compound & symmetry & case & theory & remark & result & experimental value \\
\hline
MnAuF6 & R-3 & - & r2SCAN meta-GGA & - & DOS near E$_F$ (about ±0.2 eV) 0.414 states/eV per atom; spin polarization near the Fermi level -100 %; largest on-site spin moment 2.782 μB & - \\
Sb$_2$AlP$_2$As & I4/mmm & - & optB88-vdW & doubtful & DOS near E$_F$ (about ±0.2 eV) 0.192 states/eV per atom & - \\
NiPtBa$_2$S$_6$ & Fm$\bar{3}$m & pressure: 3 GPa & DFT-LDA & - & DOS near E$_F$ (about ±0.2 eV) 1.121 states/eV per atom & - \\
Sn$_3$Mg$_5$ & P4/mmm & - & AM05 & - & DOS near E$_F$ (about ±0.2 eV) 0.416 states/eV per atom & - \\
AlMoO$_2$ & R$\bar{3}$m & pressure: 8 GPa & rSCAN & - & DOS near E$_F$ (about ±0.2 eV) 0.244 states/eV per atom; ⟨v$_F$⟩ 6.865 10⁵ m/s & - \\
Ir$_5$MoV$_4$ & P4/mmm & - & TM & - & DOS near E$_F$ (about ±0.2 eV) 1.001 states/eV per atom & - \\
Ti2InGe & P4/mmm & - & HSE06 hybrid DFT & - & DOS near E$_F$ (about ±0.2 eV) 0.308 states/eV per atom; ⟨v$_F$⟩ 6.100 10⁵ m/s & - \\
Ag$_3$CoTi$_4$ & P4/mmm & - & DFT (PBEsol) & doubtful: it relaxed to a cell whose proportions differ from the given one's by over 8% & DOS near E$_F$ (about ±0.2 eV) 1.299 states/eV per atom; spin polarization near the Fermi level 1.68 %; Hill shear modulus 33.85 GPa; Hill Young's modulus E$_H$ 93.56 GPa; elastic tensor component C$_{11}$ 149.2 GPa; elastic tensor component C$_{12}$ 115.9 GPa & - \\
Zr$_2$TiSe$_3$Te$_3$ & P3m1 & - & rev-vdW-DF2 & - & DOS near E$_F$ (about ±0.2 eV) 0.433 states/eV per atom & - \\
Al5P4As & R-3m & - & r2SCAN meta-GGA & - & DOS near E$_F$ (about ±0.2 eV) 0.260 states/eV per atom; Hill shear modulus 61.32 GPa; Hill Young's modulus E$_H$ 153.9 GPa; elastic tensor component C$_{11}$ 186.7 GPa; elastic tensor component C$_{12}$ 64.40 GPa; elastic tensor component C$_{13}$ 65.34 GPa & - \\
NiCo & P$\bar{3}$m1 & - & r2SCAN meta-GGA & - & DOS near E$_F$ (about ±0.2 eV) 0.772 states/eV per atom; ⟨v$_F$⟩ 3.791 10⁵ m/s; spin polarization near the Fermi level -66.07 %; largest on-site spin moment 1.834 μB & NiCo (alloy, Fm-3m): ordered moment = 1.8 μB (for Co, neutron diffuse scattering) \\
Ag$_5$Ti$_2$ & I4/mmm & -0.75% uniaxial deformation along [100] & DFT (PBEsol) & - & DOS near E$_F$ (about ±0.2 eV) 0.444 states/eV per atom; strain energy per atom 0.415 meV/atom; uniaxial stress σ (positive in tension) -0.851 GPa & - \\